Simulation summary

| Crystal | Symmetry | System | experiment | Theory | Calculated smallest direct gap [eV] |
|---|---|---|---|---|---|
| Ga5P4As | R3m | +1.6% uniaxial strain along [1-100] | GaP0.8As0.2 (alloy, F-43m): smallest direct gap = 2.44 eV (polycrystal, 1e+17 carriers per cm³, 300 K, electroreflectance) | PBE0 | 2.697 |
| rock salt ZnO | - | (110)-plane biaxial strain: -1% | unstrained ZnO (hexagonal, P63mc): band gap = 3.35 eV | HSE06@PBE | 3.397 |
| monoclinic VPO<sub>5</sub> | C2/m, monoclinic | shear strain of +1.5% between the [010] and [100] directions | - | hybrid DFT (HSE06) | 3.564 |
| GaAs | - | [110] axis strained by +3%, remaining dimensions unchanged | unstrained GaAs (F-43m): band gap = 1.42 eV (300 K, bulk) | PBEsol0 | 1.171 |
| rhombohedral Sc<sub>2</sub>LaAlO<sub>6</sub> | R3, rhombohedral | external pressure of 12 GPa | - | hybrid DFT (HSE06) | 6.012 |
| orthorhombic InS | Pnnm, orthorhombic | (100)-plane biaxial strain: +2.4% | unstrained InS (Pnnm): smallest direct gap = 2.44 eV (single crystal, 300 K, optical measurements) | PBE+D2 | 1.505 |
| InP | P63mc | at 10 GPa | InP (P63mc): band gap = 1.42 eV (nanostructure, 300 K, photoluminescence) | DFT-PBEsol | 1.333 |
| LiGaO2 | Pna21 | - | band gap = 5.6 eV (powder, optical band gap) | DFT-PBEsol | 3.155 |